[PET-MAD-S 1.6+D3(BJ) (machine-learned potential)] ordered AuSI0.75Br0.25 [P1]: bulk elastic modulus = 23 GPa
[r²SCAN] Rb2Se3Si [P-1]: volume = 33.9 Å^3/atom
[PBEsol] ordered TaTiGe0.5Si0.5 [P4mm]: elastic stiffness coefficient c33 = 360.9 GPa, elastic stiffness coefficient c44 = 85.19 GPa, intraband plasma frequency ωp (isotropic average) = 4.140 eV, intraband plasma frequency ωp (E ∥ ab) = 4.659 eV, direction-averaged ρλ = 13.21 10⁻¹⁶ Ω m², basal-plane ρλ = 10.47 10⁻¹⁶ Ω m²
[r²SCAN] zinc oxide (ZnO) [P42/mmc]: electronic DOS in a window of about ±0.2 eV centered on the Fermi energy = 0.029 states/eV per atom
[r²SCAN] HfIrLiSi [F-43m]: hole conductivity effective mass (directional harmonic mean) = 0.654 m_0
[PBEsol] ordered Cs0.5Rb1.5TlInTe2 [Pm]: volume = 41.2 Å^3/atom
[PET-OMat-S (machine-learned potential)] D019 Fe3Ga [P63/mmc], +0.8% uniaxial strain along [0001]: volume = 12.2 Å^3/atom; vs experiment: unstrained Fe3Ga (Pm-3m): volume = 12.67 Å³/atom (diffraction)
[r²SCAN] Ti2SnN [R3m]: basal-plane ρe-ph at 300 K = 16.99 μΩ·cm, c-axis ρe-ph at 300 K = 67.40 μΩ·cm, e-ph coupling constant = 0.437, mean free path of electrons at 300 K = 6.104 nm
[N12] ordered WSi0.5Ge0.5 [P2/m], in the unit cell of Ti2SiGe: calculated Eg = 0.00 eV
[rev-vdW-DF2] Se4SnZr [I-4] (remark: doubtful): hole conductivity effective mass (directional harmonic mean) = 0.660 m_0
[HSE06] Hf3InTi2 [Cmmm], under an applied pressure of 1.5 GPa: volume = 20.3 Å^3/atom
[LDA+U] delafossite YCuO2 [R-3m], +0.8% biaxial strain in the (0001) plane: calculated Eg = 3.28 eV; vs experiment: unstrained YCuO2 (phase not stated): optical gap = 3.5 eV
[LDA] VTi3C4 [I4/mmm]: volume = 9.4 Å^3/atom
[HSE06] CuO7P2Zn [P1]: largest single-site spin moment (m_max) = 0.797 Bohr magnetons
[RPA@r²SCAN] HfScY [I4mm] (remark: doubtful: it includes the strain energy of another functional's geometry): ΔHf = 0.13 eV per atom
[r²SCAN] MgZnZr2Bi2 [Imma]: calculated Eg = 0.00 eV
[DD-r²SCANH] ordered In0.5Al0.25Ga0.25S [Cm], +1% (010) biaxial strain: calculated Eg^dir = 2.427 eV
[PBEsol] Cd3S5SeZn3 [P3m1]: elastic stiffness coefficient c13 = 45.47 GPa, elastic stiffness coefficient c33 = 119.9 GPa, elastic stiffness coefficient c44 = 19.09 GPa, ν_VRH = 0.345, polycrystalline longitudinal elastic wave velocity vl = 4.489 km s⁻¹, aggregate shear-wave velocity VS = 2.181 km s⁻¹
[LDA] HfInZr [P4/nmm]: electronic DOS in a window of about ±0.2 eV centered on the Fermi energy = 0.933 states/eV per atom
[HSE06] CSi4 [Imma]: calculated Eg = 0.00 eV; vs experiment: Si0.8C0.2 (alloy, amorphous): band gap = 2.0 eV (film, plasma-deposited from SiH4 and C2H4)
[PBEsol] ordered InP0.4As0.6 [Cm]: bulk elastic modulus = 60 GPa
[r²SCAN+D3(BJ)-ATM+SOC] MoTaW2 [Immm], under an applied pressure of 4 GPa: volume = 15.9 Å^3/atom
[HSE06] TaAu [P4/mmm]: volume = 17.3 Å^3/atom
[r²SCAN+D3(BJ)] In2Al4Se5S [Cm]: maximum phonon frequency at Γ (simulation cell) = 449.8 cm-1, mixing energy relative to InAl2S3 and InAl2Se3 in the C2/m structure = -3.372 meV per atom